HLE16 predicts that Sr2Pb3GeSb3As [Cm] (remark: doubtful: the gap is so narrow that the bands may be inverted) has an electron effective mass of 0.34 m_0. LDA gives TaNbPd2 [P4mm] a density of states within about 0.2 eV of the Fermi energy of 0.701 states/eV per atom and a ⟨vF⟩ of 3.901 10⁵ m/s. HSE06+D3(BJ) gives InAlTe3 [C2/m] an electron effective mass of 0.33 m_0. r2SCAN+rVV10 predicts that Li4BaSb2 [No. 166] has a reciprocal of the direction-averaged inverse hole effective mass of 0.353 m_0. PBEsol predicts that Ta4CN [No. 119] (remark: doubtful) has a phonon contribution to the basal-plane electrical resistivity at room temperature of 78.01 μΩ·cm, a phonon contribution to the c-axis resistivity at room temperature of 239.6 μΩ·cm, a λ of 1.251 and an electronic mean free path ℓ at room temperature of 1.343 nm. LDA predicts that Cd2Sn2SSe2Te [Pmm2] (on the lattice of Sn2Pb2SSe2Te) has a calculated electronic band gap of 0.00 eV. HSE06 gives ZnAl2SiN4 [No. 121] a calculated electronic band gap of 4.52 eV. MS0 predicts that CdZn3Te3Se [No. 25] has an electron effective mass of 0.10 m_0. evGW0@PBEsol gives lanthanum scandium oxide [No. 161] a calculated direct band gap of 6.866 eV. In experiments on LaScO3 (Pnma), the band gap is 6.0 eV (onset of optical conductivity). PET-OMat-S (machine-learned potential) gives LiBeP [No. 194] a formation energy of -0.56 eV per atom. HSE06+D3 predicts that BTeF [No. 38] has a minimum optical phonon frequency ω_min at the Γ point (imaginary modes negative) of 51.37 1/cm. rev-vdW-DF2 predicts that titanium triselenide [No. 63] (remark: doubtful: it includes the strain energy of another functional's geometry) has a formation energy of -0.85 eV per atom.